Task: estimate the HSE06@PBE result for ordered In<sub>0.625</sub>Ga<sub>0.125</sub>Al<sub>0.25</sub>As [Pm, #6].
Answer: theoretical band gap 0.85 eV

Task: estimate the DFT-r2SCAN result for S-site As (As<sub>S</sub>) (site 2 of 3) in ordered Sr<sub>0.2</sub>Ca<sub>0.8</sub>S [R-3m, #166] (1 out of 15).
Answer: lattice constant a 4.097 Å, lattice constant c 50.17 Å, mean distance from the doped site to its 6 nearest neighbours 2.954 Å and change in volume per atom 1.210 %

Q: What does DFT-r2SCAN give for the Ga<sub>3</sub>AsSb<sub>2</sub>(110) surface [Cmc2<sub>1</sub>, #36] (12.4 Å thick film)?
A: The electron affinity is 3.84 eV.

Task: estimate the DFT-PBE result for the MoCo<sub>3</sub>(111) surface [Pm-3m, #221] (4.1 Å thick film).
Answer: density of states within about 0.2 eV of the Fermi level 1.289 states/eV per atom, spin polarisation near the Fermi level -51.09 % and largest spin moment on one atom 0.816 μB

As measured, CuCl (F-43m) has a static permittivity of 7.7 (zincblende, clamped).
Q: What does DFT-PBEsol give for zinc-blende CuCl [F-43m] (remark: doubtful: differences from other cells or methods may come from unequal k-meshes, smearings or other settings)?
A: The static dielectric constant is 8.5.

Task: estimate the DFT-PBEsol result for a free-standing 2D crystal of ordered W<sub>0.5</sub>Mo<sub>0.5</sub>Te<sub>0.5</sub>Se<sub>1.5</sub>.
Answer: mean distance to the nearest neighbour 2.560 Å, height between the outermost atoms 3.729 Å, lattice constant a 3.277 Å, lattice constant b 6.043 Å, mean distance from Te to its 3 nearest neighbours 2.796 Å and mean distance from Se to its 3 nearest neighbours 2.542 Å

Experiment gives bulk HfSe2 (CdI2 type, P-3m1) a band gap of 1.13 eV (indirect, optical absorption).
Q: What does PBE+D3(BJ) give for a free-standing 2D crystal of 1T-hafnium diselenide [P-3m1, #164] (4L)?
A: The theoretical band gap is 0.35 eV.

Q: What does DFT-PBEsol give for vanadium-site Hf (Hf<sub>V</sub>) in a sheet of VS<sub>2</sub> (vanadium disulfide) (1 out of 12)?
A: The work function is 5.58 eV.

Task: estimate the DFT (LDA) result for the hcp silver(0001) surface (9.5 Å thick film).
Answer: density of states within about 0.2 eV of the Fermi level 0.303 states/eV per atom

Task: estimate the DFT-PBE result for the InGaO<sub>3</sub>(0001) surface [R-3, #148] (14.3 Å thick film).
Answer: electron affinity 4.52 eV

Task: estimate the DFT-r2SCAN result for InBiGaAlSb4 [I-4] (remark: doubtful: the cell and its end members may not have kept one structure).
Answer: energy of mixing from In2GaAlSb4 and Bi2GaAlSb4 in the I-42m structure 22.54 meV/atom

When bulk Ni (Fm-3m) is measured, the band gap is 0 eV (a metal, no gap).
Task: estimate the DFT-PBEsol result for a (001)-oriented surface of Ni (nickel) (8.7 Å thick film).
Answer: theoretical band gap 0.00 eV

Q: What does DFT-PBEsol give for the (0001) surface of corundum-type In2O3 [R-3c] (7.4 Å film) (remark: doubtful: it includes the strain energy of another functional's geometry)?
A: The surface energy is 1.02 J/m2.

Q: What does PBE+D3(BJ) give for a free-standing 2D crystal of W<sub>2</sub>MoS<sub>5</sub>Se [Cm, #8] (1-layer slab)?
A: The cleavage energy is 0.55 J/m2.

Task: estimate the DFT-PBE result for a substitutional Se dopant (Se<sub>S</sub>) in S (sulfur) [P3<sub>2</sub>21, #154] (1 out of 27).
Answer: lattice constant a 5.148 Å, lattice constant c 4.427 Å, mean distance from the doped site to its 2 nearest neighbours 2.231 Å and change in volume per atom -0.016 %

Task: estimate the DFT-r2SCAN result for a neutral N vacancy (site 2 of 4) in ScAl5N6 [R3] (24-atom cell, from the pure elements).
Answer: formation energy 5.46 eV